Computed values

* NiAuFe2 (P2/m, monoclinic): GGA-PBE volume 13.3 Å³ per atom
* Mo3Al (Fm-3m): GGA-PBEsol density of states within about 0.2 eV of the Fermi level 0.820 states/eV per atom, mean Fermi velocity 4.510 10⁵ m/s, Drude plasma energy (mean over directions) 5.872 eV, resistivity times mean free path, ρλ (mean over directions) 7.490 10⁻¹⁶ Ω m²
* NbLiO3 (Pnma, orthorhombic): GGA-PBE formation energy -2.53 eV per atom; vs lab value: NbLiO3 (rhombohedral, R3c): formation enthalpy = -1342 kJ/mol (powder, 298 K, oxide melt solution calorimetry with thermochemical cycle)
* hexagonal Ta5Si3: GGA-PBE volume 16.2 Å³ per atom; vs lab value: Ta5Si3 (I4/mcm): volume = 15.76 Å³/atom (diffraction)
* β-Si3N4, biaxially strained by -1.6% in the (0001) plane: GGA-PBEsol calculated band gap 3.88 eV; vs lab value: unstrained Si3N4 (amorphous): band gap = 5.0 eV (298 K)
* GeSi5 (I-4m2, tetragonal), biaxially strained by -0.5% in the (110) plane: GGA-PBEsol lowest optical phonon at the zone centre (negative if imaginary) 105.5 cm⁻¹
* HgCdSTe (R3m, rhombohedral), under 0.5 GPa pressure: HSE03 calculated band gap 0.00 eV
* Sr2ZrVO6 (P4/mmm): PET-OMat-S (machine-learned potential) volume 13.2 Å³ per atom
* Bi2RuAlO6 (P4/mmm): GGA-PBE density 9.046 g/cm³, mean distance to the nearest neighbour 2.075 Å, lattice constant a 5.542 Å, lattice constant c 3.838 Å, mean distance from the Ru site to its 6 nearest neighbours 1.984 Å
* Ge5SiN8 (R-3m, rhombohedral): HSE calculated band gap 3.47 eV
* HgMgAsBr (R3m, rhombohedral): GGA-PBEsol volume 30.0 Å³ per atom
* Mn3CaBa2O6 (Fmmm, orthorhombic): PBE+U largest spin moment on one atom 4.450 μB
* cubic TaKO3, biaxially strained by -2% in the (001) plane: PET-OMat-S (machine-learned potential) energy relative to the unstrained cell 15.94 meV/atom, mean in-plane stress, positive in tension -10.28 GPa
* ZrGeO4 (Cmmm, orthorhombic), under 6 GPa pressure: GGA-PBEsol longest distance from Zr to its first shell of neighbours 2.089 Å, change in volume -2.574 %
* Al5Ni2 (I4/mmm, tetragonal), under uniaxial strain of +1.2% in the [110] direction: GGA-PBEsol density of states within about 0.2 eV of the Fermi level 0.323 states/eV per atom
* CaTlBr3 (Pm-3m, cubic): PET-MAD-S 1.6 (machine-learned potential) volume 35.7 Å³ per atom
* Ru2PS (Pmm2): LDA lattice constant a 2.878 Å, lattice constant b 3.108 Å, lattice constant c 6.215 Å, density 7.920 g/cm³, mean distance to the nearest neighbour 2.347 Å
* AlBNP (P-6m2): r²SCAN+rVV10 lowest optical phonon at the zone centre (negative if imaginary) 100.6 cm⁻¹
* FeCoB2 (Pmc21): vdW-DF-C09 magnetic moment 0.25 μB per atom
* Bi2Te3 (R-3m, rhombohedral): GFN1-xTB (tight binding) shear modulus (Hill average) 18.43 GPa, Young's modulus (Hill average) 50.39 GPa, elastic constant C11 90.25 GPa, elastic constant C12 37.90 GPa, elastic constant C13 58.38 GPa, elastic constant C33 80.00 GPa; vs lab value: shear modulus = 18 GPa (polycrystal, 300 K, resonant ultrasound), Young's modulus = 32 GPa, C11 = 68.5 GPa (280 K, ultrasound), C12 = 21.8 GPa (280 K, ultrasound), C13 = 27.04 GPa (single crystal, 300 K), C33 = 47.7 GPa (280 K, ultrasound)
* Rh3Ir3HfAs4 (Amm2, orthorhombic), biaxially strained by +1% in the (100) plane: GGA-PBE calculated band gap 0.00 eV
* Nb4CP3 (Pmmm): SevenNet-0 (machine-learned potential) lowest optical phonon at the zone centre (negative if imaginary) -196.4 cm⁻¹
* PbCdO2 (P4mm, tetragonal), under 4.5 GPa pressure: GGA-PBE hole mass (harmonic mean over directions) 0.378 m_e
* Al3GaTi4 (Cmmm, orthorhombic): r²SCAN density of states within about 0.2 eV of the Fermi level 0.754 states/eV per atom
* LiCo2 (P63/mmc), no spin: GGA-PBEsol lattice constant a 4.575 Å, lattice constant c 7.438 Å, density 6.148 g/cm³, mean distance to the nearest neighbour 2.380 Å
* GeSi3O8 (C2, monoclinic), biaxially strained by +0.5% in the (001) plane: GGA-PBEsol hole mass (harmonic mean over directions) 2.283 m_e
* bütschliite CaK2C2O6, biaxially strained by -3% in the (10-10) plane: LDA energy relative to the unstrained cell 9.021 meV/atom, mean in-plane stress, positive in tension -3.938 GPa
* AgNiIn2 (F-43m, cubic): GGA-PBE (remark: without LO-TO splitting) highest zone-center phonon 141 cm⁻¹
* Sn3CdO4 (P3m1, trigonal): GGA-PBEsol density 6.086 g/cm³, mean distance to the nearest neighbour 2.205 Å, lattice constant a 3.769 Å, lattice constant c 11.81 Å, mean distance from the Sn site to its 4 nearest neighbours 2.252 Å
* SrSn2Si2 (P-3m1), +0.75% uniaxial strain along [0001]: GGA-PBE mean transverse strain -0.137 %
* WSTe (P-3m1, trigonal): SevenNet-0 (machine-learned potential) (remark: doubtful: it includes the strain energy of another functional's geometry) formation energy -0.42 eV per atom
* CdCu2SiSe4 (I-4, tetragonal): PET-OMAD-S (machine-learned potential) (remark: without LO-TO splitting) highest zone-center phonon 373 cm⁻¹